formula, space group, system, experiment, method, remark, result
ordered Ge0.2Si0.8C, C2, "neutral C vacancy (V_C) (site 3 of 3), periodic cell with 40 atoms", -, mBEEF, -, calculated largest energy gap near the Fermi level 0.746 eV; calculated HOMO-LUMO gap 0.000 eV
ordered Sn0.25Si0.25Ge0.5, P-4m2, -, -, HSE06, -, calculated largest energy gap near the Fermi level 0.568 eV; calculated HOMO-LUMO gap 0.568 eV
Ga2B3N5, Cm, "Sn-on-Ga substitution (Sn_Ga) (site 1 of 2), sublattice concentration 1/6", -, vdW-DF-cx, -, calculated largest energy gap near the Fermi level 2.203 eV; calculated HOMO-LUMO gap 0.000 eV
Nb2ZrMgO8, C2, "neutral Mg-on-Nb antisite defect (Mg_Nb) (site 2 of 2), periodic cell with 24 atoms", -, DD-r2SCANH, -, calculated largest energy gap near the Fermi level 2.305 eV; calculated HOMO-LUMO gap 0.100 eV; net spin magnetic moment per cell 3 μB; maximum atom-resolved spin moment 0.823 μB
CaH2ZnSiO5, Cc, "N-on-O substitution (N_O) (site 5 of 5), sublattice concentration 1/20", -, r2SCAN+D3(BJ)-ATM, -, calculated largest energy gap near the Fermi level 2.373 eV; calculated HOMO-LUMO gap 1.369 eV
MgTl2ZnF6, Fm-3m, "Au substituting for Zn, 1 in 4", -, B3PW91, "doubtful: the run may have ended in a false, metastable or unconverged electronic or spin state", calculated largest energy gap near the Fermi level 3.227 eV; calculated HOMO-LUMO gap 0.000 eV; maximum atom-resolved spin moment 0.687 μB
M'-type TaYO4, -, "Pb-on-Y substitution (Pb_Y), sublattice concentration 1/4", "TaYO4 (P2/c): optical gap = 5.1 eV (at an unstated temperature, from absorption and luminescence, on a powder)", r2SCAN+rVV10, -, calculated largest energy gap near the Fermi level 2.806 eV; calculated HOMO-LUMO gap 0.000 eV
ordered In0.25Ga0.25Al0.5N, I-4, "Zn-on-Al substitution (Zn_Al) (site 1 of 2), sublattice concentration 1/8", -, PBEsol, -, calculated largest energy gap near the Fermi level 1.554 eV; calculated HOMO-LUMO gap 0.000 eV